DFT results

formula & space group & system & observed & theory & remark & calculated widest gap in the density of states around E_F [eV] & calculated E_LUMO − E_HOMO [eV] \\
\hline
Cd2Zn2SSe3 & P3m1 & neutral Zn vacancy (next to 4 Se), supercell size: 32 atoms & - & r2SCAN+D3(BJ)-ATM & - & 1.554 & 0.000 \\
CuSiO3 & Pmma & - & CuSiO3 (dehydrated dioptase, R-3): band gap 3.52 eV (powder, 300 K, UV-VIS reflectance) & r2SCAN+D3(BJ) & not the ground state & 1.440 & 1.370 \\
AgAlO2 & Pna21 & Ga substituting for Al, 1 in 8 & undoped AgAlO2 (Pna21): band gap 2.95 eV (powder) & r2SCAN0 & - & 3.400 & 3.400 \\
K2NaTlI4 & P2/m & neutral O interstitial, supercell size: 32 atoms & - & DD-RSH-CAM & - & 4.665 & 4.665 \\